Compound & Symmetry & System & measured & Method & Result \\
\hline
ordered SrS0.25Se0.75(010) surface & P2/c & slab thickness = 8.7 Å & - & PBEsol & surface energy per unit area 0.77 J/m² \\
Ag2CdSiTe4(100) surface & I-42m & slab thickness = 6.3 Å & - & PBEsol & surface energy per unit area 0.22 J/m² \\
MgAg5Bi2Se8 & I-4m2 & far pair & - & r2SCAN+SOC & density of states N(E) averaged over approximately EF ± 0.4 eV 0.498 states/eV per atom \\
fischesserite Ag3AuSe2 & - & Bi_Se defect, Bi doping level: 6.25% & undoped Ag3AuSe2 (I4132): band gap 0.9 eV (powder, diffuse reflectance) & HSE06 & calculated widest band gap in the vicinity of the Fermi level 0.490 eV; calculated ε(lowest unoccupied) − ε(highest occupied) 0.000 eV \\